Simulation summary

compound	symmetry	system	observed	functional	remark	result
Pd2Ni2AuIn5	Pm	+2% biaxial strain in the (001) plane	-	GGA-PBEsol	-	lattice constant a 5.489 Å; lattice constant b 4.480 Å; unit-cell parameter c 7.534 Å; volumetric mass density 9.871 g/cm³; mean NN distance 2.668 Å; shortest Ni–neighbor distance in the first coordination shell 2.599 Å
SnPt2S6	-	2D form	-	GGA-PBE	-	lattice constant a 6.247 Å; mean NN distance 2.426 Å; thickness excluding van der Waals radii 2.630 Å
LuYIn4Ga2	Pmm2, No. 25	biaxially strained by +1% in the (001) plane	-	GGA-PBEsol	-	lattice constant a 4.414 Å; lattice constant b 4.494 Å; unit-cell parameter c 8.838 Å; volumetric mass density 8.170 g/cm³; mean NN distance 3.090 Å; shortest Y–neighbor distance in the first coordination shell 3.073 Å
WAlN2	P3m1	+1.2% biaxial strain in the (0001) plane	-	r2SCAN meta-GGA	-	lattice constant a 3.014 Å; unit-cell parameter c 5.739 Å; volumetric mass density 8.786 g/cm³; mean NN distance 1.903 Å; shortest Al–neighbor distance in the first coordination shell 1.849 Å; maximum first-shell Al–neighbour separation r_max 1.874 Å
Ge7Si9	Pm	-	-	GGA-PBEsol	-	lattice constant a 7.836 Å; lattice constant b 3.923 Å; unit-cell parameter c 11.74 Å; volumetric mass density 3.713 g/cm³; mean NN distance 2.377 Å; conventional unit-cell parameter β 109.5 °
ordered Al0.75Ga0.25Te	I422, No. 97	external pressure of 3 GPa	-	GGA-PBEsol	-	lattice constant a 7.747 Å; unit-cell parameter c 6.488 Å; volumetric mass density 5.638 g/cm³; mean NN distance 2.783 Å
Hf2Nb2Mo2C5	Cm	+0.8% biaxial strain in the (001) plane	-	r2SCAN meta-GGA	-	lattice constant a 5.587 Å; lattice constant b 9.459 Å; unit-cell parameter c 5.519 Å; volumetric mass density 9.669 g/cm³; mean NN distance 2.124 Å; shortest Nb–neighbor distance in the first coordination shell 2.103 Å
TaNbO5	Pmm2	-	-	GGA-PBE	-	lattice constant a 3.860 Å; lattice constant b 7.455 Å; unit-cell parameter c 6.221 Å; volumetric mass density 6.565 g/cm³; mean NN distance 1.940 Å
GeZn2PSb	P4mm, No. 99	external pressure of 6 GPa	-	GGA-PBE	-	lattice constant a 3.823 Å; unit-cell parameter c 6.925 Å; volumetric mass density 5.843 g/cm³; mean NN distance 2.640 Å; shortest Zn–neighbor distance in the first coordination shell 2.588 Å; maximum first-shell Zn–neighbour separation r_max 2.919 Å
EuZn2GaGe	P4/nmm, No. 129	-	-	PBE+U	-	lattice constant a 4.294 Å; unit-cell parameter c 11.00 Å
Al2NP	P-4m2, No. 115	-	-	GGA-PBE	-	lattice constant a 3.503 Å; unit-cell parameter c 4.915 Å; volumetric mass density 2.725 g/cm³; mean NN distance 2.075 Å; shortest N–neighbor distance in the first coordination shell 1.999 Å; maximum first-shell N–neighbour separation r_max 1.999 Å
HfZrCN	R3m, No. 160	biaxially strained by -1.6% in the (0001) plane	-	GGA-PBEsol	-	lattice constant a 3.189 Å; unit-cell parameter c 16.05 Å; volumetric mass density 10.42 g/cm³; mean NN distance 2.263 Å; shortest Zr–neighbor distance in the first coordination shell 2.281 Å; maximum first-shell Zr–neighbour separation r_max 2.304 Å
alpha-GeS	-	biaxially strained by +1% in the (100) plane	GeS (orthorhombic layered, Pnma): a = 10.494, b = 3.642, c = 4.305 Å (single crystal, 300 K, single-crystal XRD, on the paper's own axes); unstrained GeS (Pnma): density 4.24 g/cm³ (single crystal, 298 K)	rev-vdW-DF2	-	lattice constant a 10.53 Å; lattice constant b 3.709 Å; unit-cell parameter c 4.350 Å; volumetric mass density 4.094 g/cm³; mean NN distance 2.451 Å; shortest S–neighbor distance in the first coordination shell 2.451 Å
orthorhombic CrB	-	biaxially strained by +1.6% in the (001) plane	CrB (Cmcm): a = 2.972, b = 7.865, c = 2.93 Å (powder, X-ray diffraction, on the paper's own axes); unstrained CrB (Cmcm): density 6.14 g/cm³	GGA-PBEsol	-	lattice constant a 2.939 Å; lattice constant b 7.898 Å; unit-cell parameter c 2.868 Å; volumetric mass density 6.266 g/cm³; mean NN distance 1.957 Å; shortest Cr–neighbor distance in the first coordination shell 2.147 Å
CrFeHgZn	P4mm, No. 99	external pressure of 4 GPa	-	GGA-PBEsol	not the ground state	lattice constant a 3.078 Å; unit-cell parameter c 6.009 Å; volumetric mass density 10.91 g/cm³; mean NN distance 2.587 Å; shortest Fe–neighbor distance in the first coordination shell 2.516 Å; maximum first-shell Fe–neighbour separation r_max 2.735 Å
Mg2GeSiN4	Pc	+1.5% uniaxial strain along [100]	-	DFT-LDA	-	lattice constant a 5.125 Å; lattice constant b 5.343 Å; unit-cell parameter c 8.235 Å; volumetric mass density 3.856 g/cm³; mean NN distance 1.836 Å; shortest N–neighbor distance in the first coordination shell 1.740 Å
beta-brass (CuZn)	Pm-3m, No. 221	-	a = 2.94 Å (β-brass, CsCl type, 298 K), density 8.32 g/cm³ (zhanghengite, calculated from X-ray cell)	GGA-PBEsol	-	lattice constant a 2.903 Å; volumetric mass density 8.747 g/cm³; mean NN distance 2.514 Å
ordered CsSn0.5Ge0.5Br1.5Cl1.5	Pmmm, No. 47	biaxially strained by -3% in the (001) plane	-	GGA-PBEsol	-	lattice constant a 5.313 Å; lattice constant b 5.465 Å; unit-cell parameter c 10.81 Å; volumetric mass density 4.249 g/cm³; mean NN distance 2.881 Å; shortest Cl–neighbor distance in the first coordination shell 2.618 Å
Ni2CuSn	P3m1	-	-	GGA-PBE	-	lattice constant a 4.240 Å; unit-cell parameter c 10.40 Å; volumetric mass density 9.220 g/cm³; mean NN distance 2.566 Å
PdNi2	Immm	-0.75% uniaxial strain along [001]	-	GGA-PBE	-	lattice constant a 2.652 Å; lattice constant b 3.589 Å; unit-cell parameter c 7.870 Å; volumetric mass density 9.924 g/cm³; mean NN distance 2.551 Å; shortest Pd–neighbor distance in the first coordination shell 2.574 Å
HfTi6N7	I4/mmm, No. 139	biaxially strained by -2% in the (001) plane	-	r2SCAN meta-GGA	-	lattice constant a 2.974 Å; unit-cell parameter c 30.32 Å; volumetric mass density 6.983 g/cm³; mean NN distance 2.097 Å; shortest Hf–neighbor distance in the first coordination shell 2.103 Å; maximum first-shell Hf–neighbour separation r_max 2.227 Å
ordered In0.5Ga0.5S	-	2D form, uniaxially strained by -0.5% along a shortest lattice vector	-	GGA-PBE	-	lattice constant a 3.731 Å; lattice constant b 6.543 Å; mean NN distance 2.394 Å; thickness excluding van der Waals radii 4.990 Å; maximum first-shell Ga–neighbour separation r_max 2.657 Å; transverse in-plane strain ε_trans 0.119 %
TaSiCSn	Pmm2, No. 25	-	-	GGA-PBE	-	lattice constant a 2.996 Å; lattice constant b 3.101 Å; unit-cell parameter c 7.346 Å; volumetric mass density 8.266 g/cm³; mean NN distance 2.145 Å; shortest Ta–neighbor distance in the first coordination shell 2.706 Å
TiSnS2Se2	P3m1, No. 156	biaxially strained by -2% in the (0001) plane	-	PBE+D3(BJ)	-	lattice constant a 3.534 Å; unit-cell parameter c 11.89 Å; volumetric mass density 5.018 g/cm³; mean NN distance 2.530 Å; shortest S–neighbor distance in the first coordination shell 2.422 Å; maximum first-shell S–neighbour separation r_max 2.550 Å